First-principles data

r²SCAN run on marcasite-type RuSb2 finished: bulk modulus = 127 GPa
PET-MAD-S 1.6 (machine-learned potential) run on WMo7 (P2/m) finished: bulk modulus = 180 GPa
PET-OMat-S (machine-learned potential) run on intermetallic TiTaNi3Al3 (R3m, rhombohedral) finished: bulk modulus = 145 GPa
r²SCAN run on In2AsSb (P-4m2, tetragonal) finished: bulk modulus = 50 GPa
SevenNet-l3i5 (machine-learned potential) run on intermetallic Ru3CoNi4 (P2/m, monoclinic) finished: bulk modulus = 247 GPa
PET-OMAD-S (machine-learned potential) run on NbTiN2 (P-6m2) finished: bulk modulus = 272 GPa
GGA-PBEsol run on intermetallic AgPdSn (I4/mmm, tetragonal) finished: bulk modulus = 120 GPa
PET-OMat-S (machine-learned potential) run on InBi (F-43m) finished: bulk modulus = 30 GPa
PET-OMat-S (machine-learned potential) run on lanthanum chromium germanide (LaCrGe2) (Cmcm, orthorhombic) finished: bulk modulus = 77 GPa
PET-MAD-S 1.6 (machine-learned potential) run on tantalum niobium carbide (TaNbC2) (P-6m2, hexagonal) finished: bulk modulus = 245 GPa
PET-OMAD-S (machine-learned potential) run on hafnium titanium tantalum silicide (HfTiTa2Si8) (Pm, monoclinic) finished: bulk modulus = 148 GPa
GGA-PBE run on face-centered cubic Ag finished: bulk modulus = 91 GPa [measured: bulk modulus 103.8 GPa (300 K, adiabatic)]
MACE-MPA-0 (machine-learned potential) run on Ti4In2CO (P-3m1) finished: bulk modulus = 137 GPa
SevenNet-l3i5 (machine-learned potential) run on Zn4SeTe3 (P3m1, trigonal) finished: bulk modulus = 46 GPa
DFT-LDA run on intermetallic ScRh (Pm-3m, cubic), keeping the YRh lattice finished: bulk modulus = 67 GPa
SevenNet-l3i5 (machine-learned potential) run on GaAl2Sb2As (Cm, monoclinic) finished: bulk modulus = 51 GPa